First-principles data

HfZrO4 (space group P-4m2), +3% biaxial strain in the (001) plane | PBEsol | direction-averaged optical dielectric constant: 5.331
PbSi₂C₂Sn (space group P3m1) | PBEsol | volumetric mass density: 6.503 g/cm^3 | average distance from each atom to its closest neighbor: 2.096 Å | cell parameter a: 3.248 Å | c-axis lattice parameter: 11.35 Å | mean bond length between the Pb site and its 3 nearest neighbours: 3.178 Å
fcc elemental rhodium, external pressure of 12 GPa | LDA | cell volume per atom: 12.8 Å3/atom [experiment: Rh (Fm-3m) at ambient pressure: volume = 13.75 Å³/atom (diffraction)]
fcc copper | r2SCAN | bulk modulus B: 163 GPa [experiment: bulk modulus = 140 GPa (fcc)]
wurtzite SiGe (space group P63mc), +2% uniaxial strain along [1-100], other dimensions held | r2SCAN | frequency of the lowest Γ-point optical mode (negative values denote imaginary frequencies): 76.67 1/cm
Cu₂NF (space group P4̄m2), +3.6% [110] uniaxial strain | PBE | cell volume per atom: 12.2 Å3/atom
fluorite-type lanthanum dihydride (space group Fm3̄m) | PBEsol | frequency of the lowest Γ-point optical mode (negative values denote imaginary frequencies): 838.0 1/cm
Ta3Ni3Ge2Si (space group P-6) | MACE-MPA-0 (machine-learned potential) (remark: without LO-TO splitting) | maximum zone-center phonon frequency (no LO-TO splitting): 386 1/cm
GePb3C3Sn (space group Pm), +2% biaxial strain in the (100) plane | RPBE | calculated VBM–CBM gap: 0.00 eV
Gd2Ni3GeSi (space group P21/c) | PBE+U | E_form: -0.60 eV per atom
NbMo₃N₄ (space group P6̄m2), P6̄m2 chemical order, 6% hetero-pairs | MACE-MPA-0 (machine-learned potential) | cell volume per atom: 10.2 Å3/atom
GaAlSe₃ (space group Cm) | LDA | cell volume per atom: 21.9 Å3/atom
Ba₄P₂FCl (space group C2/m), ε_biax = -0.5% in the (010) plane | PET-MAD-S 1.6 (machine-learned potential) | energy relative to the unstrained structure: 0.293 meV atom⁻¹ | avg. in-plane stress (+ = tension): -0.284 GPa
ReCrO₄ (space group Immm), +2.25% [001] uniaxial strain | PBE | cell volume per atom: 10.7 Å3/atom [experiment: unstrained ReCrO4 (C2/m): volume = 10.23 Å³/atom (diffraction)]
HfZr4N5 (space group Immm) | vdW-DF-cx (remark: doubtful: it includes the strain energy of another functional's geometry) | E_form: -2.19 eV per atom
lead monotelluride (space group Fm3̄m) | PET-MAD-S 1.6 (machine-learned potential) | GH: 20.01 GPa | aggregate Young's modulus Y (VRH): 51.14 GPa | polycrystalline Poisson's ratio ν (Hill average): 0.278 | longitudinal sound velocity vl (polycrystalline): 2.868 km/s | polycrystalline shear wave velocity: 1.591 km/s | Debye temperature ΘD from the average sound velocity: 161.1 K [experiment: shear modulus = 23.1 GPa, Young's modulus = 58 GPa, Poisson's ratio = 0.256 (isotropic average of measured elastic constants), longitudinal speed of sound = 2900 m/s (NaCl type), transverse speed of sound = 1610 m/s (300 K, ultrasonic pulse-echo), Debye temperature = 125 K (cubic, single crystal)]
BaCaCd₄Sb₄ (space group P2/m), +1.5% [010] uniaxial strain | PBE | maximum first-shell Ca–neighbour separation r_max: 3.408 Å | avg. transverse strain εT: -0.423 %
ScBa₂BiO₆ (space group Fm3̄m), P4/mmm chemical order, 100% hetero-pairs | MACE-MPA-0 (machine-learned potential) | E_form: -2.56 eV per atom
ordered In₀.₅Ga₀.₅As (space group P3m1) | PBE | cell volume per atom: 26.7 Å3/atom
Hf₃Nb₅C₂N₆ (space group Amm2), ε_biax = +2% in the (001) plane | PBE | cell volume per atom: 11.6 Å3/atom
HfTi₃Si₃Ge (space group Pm) | PET-OMat-S (machine-learned potential) (remark: without LO-TO splitting) | maximum zone-center phonon frequency (no LO-TO splitting): 429 1/cm
SrSn₂Si₂ (space group P3̄m1), at the lattice parameters of SrAl₂Si₂ | r2SCAN | DOS near EF (about ±0.2 eV): 0.398 states/eV per atom
TiGeC₂ (space group P6₃mc), ε_biax = +1.6% in the (0001) plane | LDA | calculated direct gap Eg,dir: 1.220 eV
GeSi5N8 (space group I-4), +1.5% biaxial strain in the (100) plane | GFN1-xTB (tight binding) | cell volume per atom: 10.8 Å3/atom
antifluorite Na2S (space group Fm-3m) | PBE (remark: without LO-TO splitting) | maximum zone-center phonon frequency (no LO-TO splitting): 198 1/cm
In3Al2As5 (space group Cm) | MACE-MPA-0+D3(BJ) (machine-learned potential) | frequency of the lowest Γ-point optical mode (negative values denote imaginary frequencies): 49.28 1/cm
3R-silver indium oxide | PBE+D3(BJ) | cell volume per atom: 15.2 Å3/atom [experiment: volume = 14.63 Å³/atom (diffraction)]
YAu₄Al₈ (space group I4/mmm) | PBEsol | DOS near EF (about ±0.4 eV): 0.348 states/eV per atom
In₂GaAlSe₆ (space group Cm) | PBEsol | cell volume per atom: 24.0 Å3/atom
ordered Ge₀.₅Si₀.₅O₂ (space group P6₃) | PBEsol | CBM effective mass: 0.55 m₀
SnAs₂P₂I₂ (space group R3m) | LDA | E_form: 0.03 eV per atom
In₂NP (space group P4̄m2) | r2SCAN | cell volume per atom: 20.3 Å3/atom